{"compound": "Y6PbGe3Si4", "space_group": "P1", "system": "-3% biaxial strain in the (001) plane", "method": "r2SCAN", "lattice constant a [Å]": 5.634, "lattice constant b [Å]": 7.238, "lattice constant c [Å]": 8.396, "density [g/cm³]": 5.952, "mean distance to the nearest neighbour [Å]": 2.611, "shortest distance from Si to its first shell of neighbours [Å]": 2.371}
{"compound": "Mg5CuNi2O8", "space_group": "P4/mmm", "method": "r2SCAN", "remark": "doubtful", "lattice constant a [Å]": 4.198, "lattice constant c [Å]": 8.373, "density [g/cm³]": 4.844, "mean distance to the nearest neighbour [Å]": 2.081}
{"compound": "trippkeite copper(II) metaarsenite", "system": "under biaxial strain of -1.5% in the (110) plane", "measured": "unstrained CuAs2O4 (trippkeite, P42/mbc): a = 8.59, c = 5.57 Å (single crystal, X-ray diffraction), density 4.49 g/cm³ (single crystal)", "method": "r²SCAN+D3(BJ)", "lattice constant a [Å]": 8.510, "lattice constant c [Å]": 5.451, "density [g/cm³]": 4.669, "mean distance to the nearest neighbour [Å]": 1.809, "shortest distance from As to its first shell of neighbours [Å]": 1.770, "longest distance from As to its first shell of neighbours [Å]": 1.822}
{"compound": "NaCuSe", "space_group": "P63/mmc", "method": "PBEsol", "lattice constant a [Å]": 4.075, "lattice constant c [Å]": 8.254, "density [g/cm³]": 4.630, "mean distance to the nearest neighbour [Å]": 2.612}
{"compound": "cesium trichlorocobaltate(II) (CsCoCl3)", "space_group": "P63/mmc", "system": "under biaxial strain of +0.75% in the (0001) plane", "measured": "unstrained CsCoCl3 (P63/mmc): a = 7.202, c = 6.032 Å (diffraction)", "method": "r2SCAN", "lattice constant a [Å]": 7.303, "lattice constant c [Å]": 5.967, "density [g/cm³]": 3.593, "mean distance to the nearest neighbour [Å]": 2.689, "shortest distance from Co to its first shell of neighbours [Å]": 2.448, "longest distance from Co to its first shell of neighbours [Å]": 2.448}
{"compound": "CrCo2B4", "space_group": "Immm", "method": "r2SCAN", "lattice constant a [Å]": 2.911, "lattice constant b [Å]": 2.954, "lattice constant c [Å]": 12.23, "density [g/cm³]": 6.730, "mean distance to the nearest neighbour [Å]": 1.893}
{"compound": "ZrVCu2Ga4", "space_group": "P4mm", "method": "r2SCAN", "lattice constant a [Å]": 3.798, "lattice constant c [Å]": 8.410, "density [g/cm³]": 7.503, "mean distance to the nearest neighbour [Å]": 2.596, "shortest distance from V to its first shell of neighbours [Å]": 2.643, "longest distance from V to its first shell of neighbours [Å]": 2.800}
{"compound": "NbMo6", "space_group": "R-3m", "system": "under biaxial strain of -1.2% in the (0001) plane", "method": "r2SCAN", "lattice constant a [Å]": 4.433, "lattice constant c [Å]": 19.48, "density [g/cm³]": 10.05, "mean distance to the nearest neighbour [Å]": 2.715, "shortest distance from Nb to its first shell of neighbours [Å]": 2.730, "longest distance from Nb to its first shell of neighbours [Å]": 2.802}
{"compound": "molybdic anhydride (MoO3)", "space_group": "Cmcm", "system": "-1% axial strain in the [100] direction", "measured": "unstrained MoO3 (orthorhombic, Pnma): density 4.71 g/cm³", "method": "r²SCAN+rVV10", "lattice constant a [Å]": 3.712, "lattice constant b [Å]": 13.99, "lattice constant c [Å]": 3.740, "density [g/cm³]": 4.922, "mean distance to the nearest neighbour [Å]": 1.790, "shortest distance from O to its first shell of neighbours [Å]": 1.669}
{"compound": "VNi2Si", "space_group": "P21/m", "system": "pressure: 5 GPa", "method": "r2SCAN", "lattice constant a [Å]": 4.871, "lattice constant b [Å]": 3.710, "lattice constant c [Å]": 5.141, "density [g/cm³]": 7.284, "mean distance to the nearest neighbour [Å]": 2.326, "shortest distance from Ni to its first shell of neighbours [Å]": 2.242}
{"compound": "Pt6GaSn", "space_group": "Fm-3m", "system": "pressure: 12 GPa", "method": "r2SCAN", "lattice constant a [Å]": 7.824, "density [g/cm³]": 18.84, "mean distance to the nearest neighbour [Å]": 2.766, "shortest distance from Pt to its first shell of neighbours [Å]": 2.766, "longest distance from Pt to its first shell of neighbours [Å]": 2.766, "change in volume [%]": -4.475}
{"compound": "Mn3B4", "space_group": "Immm", "measured": "a = 2.96, b = 3.032, c = 12.86 Å (diffraction, on the paper's own axes), density 5.9 g/cm³ (Ta3B4 type, directly measured, not X-ray, direct density measurement)", "method": "PBEsol", "lattice constant a [Å]": 2.917, "lattice constant b [Å]": 2.935, "lattice constant c [Å]": 12.63, "density [g/cm³]": 6.388, "mean distance to the nearest neighbour [Å]": 1.905}
{"compound": "IrNi6Cu", "space_group": "P4/mmm", "method": "r2SCAN", "lattice constant a [Å]": 3.565, "lattice constant c [Å]": 7.038, "density [g/cm³]": 11.29, "mean distance to the nearest neighbour [Å]": 2.490}
{"compound": "ZrTi4Co", "space_group": "P4/mmm", "method": "r2SCAN", "lattice constant a [Å]": 2.986, "lattice constant c [Å]": 11.34, "density [g/cm³]": 5.612, "mean distance to the nearest neighbour [Å]": 2.732}
{"compound": "C2H2N2O", "space_group": "Pnma", "system": "at 3 GPa", "measured": "C2H2N2O (Pnma): a = 8.519, b = 5.427, c = 7.235 Å (single crystal, 293 K, single-crystal X-ray diffraction, on the paper's own axes)", "method": "HSE06+D3", "lattice constant a [Å]": 8.376, "lattice constant b [Å]": 4.735, "lattice constant c [Å]": 6.852, "density [g/cm³]": 1.712, "mean distance to the nearest neighbour [Å]": 1.117, "shortest distance from C to its first shell of neighbours [Å]": 1.149}
{"compound": "Ti3Nb2V2N7", "space_group": "R3m", "method": "r2SCAN", "lattice constant a [Å]": 2.998, "lattice constant c [Å]": 51.92, "density [g/cm³]": 6.526, "mean distance to the nearest neighbour [Å]": 2.108, "shortest distance from V to its first shell of neighbours [Å]": 2.066, "longest distance from V to its first shell of neighbours [Å]": 2.086}
{"compound": "ordered Si0.5Sn0.5", "space_group": "P3m1", "method": "r2SCAN", "lattice constant a [Å]": 4.235, "lattice constant c [Å]": 13.99, "density [g/cm³]": 4.489, "mean distance to the nearest neighbour [Å]": 2.542, "shortest distance from Sn to another atom [Å]": 2.598}
{"compound": "C6H6N2O5", "space_group": "P21/c", "system": "pressure: 1 GPa", "method": "HSE06+D3", "lattice constant a [Å]": 6.399, "lattice constant b [Å]": 8.047, "lattice constant c [Å]": 15.22, "density [g/cm³]": 1.724, "mean distance to the nearest neighbour [Å]": 1.134, "shortest distance from N to its first shell of neighbours [Å]": 1.044}
{"compound": "Fe3SnTe2", "space_group": "P63/mmc", "method": "rVV10", "lattice constant a [Å]": 4.288, "lattice constant c [Å]": 16.31, "density [g/cm³]": 6.922, "mean distance to the nearest neighbour [Å]": 2.534}
{"compound": "HgMg2S2Te", "space_group": "P3m1", "system": "+1% axial strain in the [0001] direction", "method": "r2SCAN", "lattice constant a [Å]": 4.223, "lattice constant c [Å]": 20.96, "density [g/cm³]": 4.522, "mean distance to the nearest neighbour [Å]": 2.535, "shortest distance from Te to its first shell of neighbours [Å]": 2.712, "longest distance from Te to its first shell of neighbours [Å]": 2.850}
{"compound": "NaGaCr2O8", "space_group": "C2/m", "system": "under biaxial strain of +1.2% in the (100) plane", "method": "HSE06", "lattice constant a [Å]": 8.507, "lattice constant b [Å]": 5.512, "lattice constant c [Å]": 7.036, "density [g/cm³]": 3.268, "mean distance to the nearest neighbour [Å]": 1.719, "shortest distance from Ga to its first shell of neighbours [Å]": 1.965}
{"compound": "TiCo6Ge6", "space_group": "P6/mmm", "method": "r2SCAN", "lattice constant a [Å]": 4.987, "lattice constant c [Å]": 7.602, "density [g/cm³]": 8.489, "mean distance to the nearest neighbour [Å]": 2.417, "shortest distance from Ti to its first shell of neighbours [Å]": 2.532, "longest distance from Ti to its first shell of neighbours [Å]": 3.132}
{"compound": "Ti2V2CN3", "space_group": "Cmmm", "method": "r2SCAN", "lattice constant a [Å]": 5.927, "lattice constant b [Å]": 8.385, "lattice constant c [Å]": 2.966, "density [g/cm³]": 5.671, "mean distance to the nearest neighbour [Å]": 2.061}
{"compound": "MnTiF6", "space_group": "R-3", "measured": "MnTiF6 (VF3 type, R-3c): density 3.09 g/cm³ (powder, X-ray density)", "method": "r2SCAN", "lattice constant a [Å]": 5.201, "lattice constant c [Å]": 13.88, "density [g/cm³]": 3.322, "mean distance to the nearest neighbour [Å]": 1.907}
{"compound": "zircon scandium orthovanadate", "system": "under biaxial strain of +3% in the (110) plane", "measured": "unstrained ScVO4 (I41/amd): a = 6.78, c = 6.135 Å (powder), density 3600 kg/m³, or 3.6 g/cm³", "method": "HSE06", "lattice constant a [Å]": 6.777, "lattice constant c [Å]": 6.293, "density [g/cm³]": 3.682, "mean distance to the nearest neighbour [Å]": 1.776, "shortest distance from O to its first shell of neighbours [Å]": 1.703, "longest distance from O to its first shell of neighbours [Å]": 1.703}
{"compound": "FePd3Ag", "space_group": "Cmcm", "method": "PBEsol", "lattice constant a [Å]": 3.943, "lattice constant b [Å]": 18.74, "lattice constant c [Å]": 3.920, "density [g/cm³]": 11.07, "mean distance to the nearest neighbour [Å]": 2.691}
{"compound": "Pb3CdS2Se2", "space_group": "R3m", "system": "under biaxial strain of -0.75% in the (11-20) plane", "method": "HSE06", "lattice constant a [Å]": 4.185, "lattice constant c [Å]": 40.87, "density [g/cm³]": 7.624, "mean distance to the nearest neighbour [Å]": 2.905, "shortest distance from Pb to its first shell of neighbours [Å]": 2.939, "longest distance from Pb to its first shell of neighbours [Å]": 3.052}
{"compound": "Sc2Ni8ZnAu", "space_group": "P-4m2", "method": "r2SCAN", "lattice constant a [Å]": 4.756, "lattice constant c [Å]": 6.732, "density [g/cm³]": 8.964, "mean distance to the nearest neighbour [Å]": 2.492}
{"compound": "RhPt2Cu4Ni", "space_group": "I4/mmm", "system": "under biaxial strain of -0.5% in the (001) plane", "method": "r2SCAN", "lattice constant a [Å]": 5.288, "lattice constant c [Å]": 7.269, "density [g/cm³]": 13.17, "mean distance to the nearest neighbour [Å]": 2.607, "shortest distance from Cu to its first shell of neighbours [Å]": 2.607, "longest distance from Cu to its first shell of neighbours [Å]": 2.644}
{"compound": "C7H3ClN2O2", "space_group": "P-1", "system": "+1.6% axial strain in the [010] direction", "measured": "C7H3ClN2O2 (P-1): a = 7.226, b = 7.761, c = 7.797 Å (single crystal, 294 K, single-crystal X-ray diffraction, on the paper's own axes)", "method": "HSE06+D3", "lattice constant a [Å]": 7.086, "lattice constant b [Å]": 7.817, "lattice constant c [Å]": 7.724, "density [g/cm³]": 1.596, "mean distance to the nearest neighbour [Å]": 1.222, "shortest distance from O to its first shell of neighbours [Å]": 1.220}
{"compound": "Hf2VSe4Te2", "space_group": "C2/m", "system": "pressure: 1.5 GPa", "method": "r²SCAN+D3(BJ)", "lattice constant a [Å]": 14.12, "lattice constant b [Å]": 3.680, "lattice constant c [Å]": 8.810, "density [g/cm³]": 7.401, "mean distance to the nearest neighbour [Å]": 2.639, "shortest distance from Se to its first shell of neighbours [Å]": 2.558}
{"compound": "TiNi5As", "space_group": "P4/mmm", "method": "r2SCAN", "lattice constant a [Å]": 3.622, "lattice constant c [Å]": 6.536, "density [g/cm³]": 8.059, "mean distance to the nearest neighbour [Å]": 2.402}